DFT results

PbCdSTe (R3m, No. 160)
functional: HSEsol
calculated Eg (direct): 1.060 eV

GeSi5 (C222), -1.5% biaxial strain in the (001) plane
functional: GW (G0W0 from HSE06)
calculated Eg (direct): 1.149 eV

Sr2Ga2Se5 (Ima2), on the lattice of Sr2In2Se5
functional: GW (G0W0 from r2SCAN)
calculated Eg (direct): 0.772 eV

87R-SiC (R3m, No. 160), (11-20) plane strained biaxially by -1.2%
functional: r2SCAN
calculated Eg (direct): 3.499 eV
observed: unstrained SiC (3C, F-43m): smallest direct gap 6.0 eV (298 K)

Bi2O2Se (I4/mmm, No. 139)
functional: HSE06
calculated Eg (direct): 2.206 eV
directionally averaged hole effective mass (harmonic mean): 0.461 mₑ
observed: hole mass 2.41 m_e (single crystal, longitudinal, ARPES)

LiAlO2 (P63/mmc)
functional: DD-RSH-CAM
calculated Eg (direct): 7.653 eV

YSc2Al2N5 (R3m)
functional: HSE06
calculated Eg (direct): 2.182 eV

dry ice (CO2)
functional: HSE06
calculated Eg (direct): 8.732 eV

SrGaSiH (P3m1, No. 156), (10-10) plane strained biaxially by -1.2%
functional: GW (G0W0 from HSE06)
calculated Eg (direct): 1.809 eV

Sr3Bi2 (R-3c)
functional: HSEsol
calculated Eg (direct): 1.026 eV
directionally averaged hole effective mass (harmonic mean): 0.303 mₑ
ΔE (vs. R-3 phase): 97.73 meV atom⁻¹

C12H14N4O2 (P21/c), at 3 GPa
functional: r2SCANh
calculated Eg (direct): 4.077 eV

Na2TaNbO6 (Imm2, No. 44)
functional: HSE06
calculated Eg (direct): 3.607 eV

MgHg5SeTe5 (P3m1, No. 156)
functional: PBE0
calculated Eg (direct): 0.813 eV

ordered Mg0.5Hg0.5S (Pmc21, No. 26)
functional: HSE06
calculated Eg (direct): 2.221 eV

PbH3F (Pnma)
functional: LDA
calculated Eg (direct): 4.112 eV

UO3 (P212121)
functional: LDA+U
calculated Eg (direct): 2.928 eV
observed: UO3 (P21): band gap 2.17 eV (experimental value quoted from Idriss)